Crystal  Space group  Case  Method  Volume per atom [A^3/atom]  lab value
Chevrel-phase BaMo₆S₈  -  -0.8% biaxial strain parallel to (0001)  PBEsol  19  unstrained BaMo6S8 (R-3): volume 19.54 Å³/atom (177 K, diffraction)
Si3P4  P63/m  at 3 GPa  PBE  21  -